compound  space group  system  theory  remark  result  experiment
In1 O3 Sc1  No. 161  -  GGA-PBEsol  -  G_VRH 70.41 GPa; Young's modulus (Voigt–Reuss–Hill average) 186.3 GPa; C11 294.1 GPa; C12 153.9 GPa; C13 119.1 GPa  -
hcp Zr  -  (10-10)-plane biaxial strain: -3%  PW91+SOC  doubtful  mean magnitude of the group velocity on the Fermi surface 2.860 10⁵ m/s  -
In2YAl3N6  Cm  -1% biaxial strain in the (001) plane  GGA-PBEsol  -  volume 13 Å3/atom  -
Cu2 La1  No. 191  pressurized to 1 GPa  WC  -  volume 20 Å3/atom  Cu2 La1 (P6/mmm) at ambient pressure: volume = 20.81 Å³/atom (diffraction)
O5 Ta1 V1  No. 6  -  GGA-PBE  -  volume 13 Å3/atom  O5 Ta1 V1 (Pnma): volume = 16.19 Å³/atom (diffraction)
LaScAl2O6  Imm2  -  PBE0  -  theoretical direct band gap 6.248 eV  -
Al3 Co9 Dy3 Si2  No. 189  -  GGA-PBE  -  length of lattice vector a 9.354 angstrom; unit-cell edge length c 3.136 angstrom  -
ordered Hf0.5Zr0.5NiSn  No. 160  +1% uniaxial deformation along [0001]  PET-MAD-S 1.6+D3(BJ) (machine-learned potential)  -  E_strained − E_unstrained 0.955 meV per atom; σ (uniaxial, tension positive) 1.650 GPa  -
Fe1 S8 Ti4  No. 12  -  r²SCAN  -  smallest first-neighbour distance of titanium 2.377 angstrom; maximum first-shell bond length around titanium 2.466 angstrom  -
Ag1 Cr1 Te2  No. 160  (0001)-plane biaxial strain: +3%  LDA (VWN)  -  highest spin magnetic moment among all atomic sites 3.134 Bohr magnetons  -
ordered Sn0.5Ge0.1Si0.4  No. 44  -  PET-OMat-S (machine-learned potential)  -  G_VRH 33.64 GPa; Young's modulus (Voigt–Reuss–Hill average) 82.52 GPa; Poisson's ratio (Hill) 0.227; estimated Vickers hardness (empirical correlation) 5.080 GPa; longitudinal acoustic velocity (polycrystalline average) 4.558 km s⁻¹; aggregate shear-wave velocity VS 2.710 km s⁻¹  -
Ag3 C1 Sc1  No. 221  -  PET-OMat-S (machine-learned potential)  -  G_VRH 25.51 GPa; Young's modulus (Voigt–Reuss–Hill average) 70.42 GPa; C11 142.1 GPa; C12 76.04 GPa; C44 21.44 GPa  -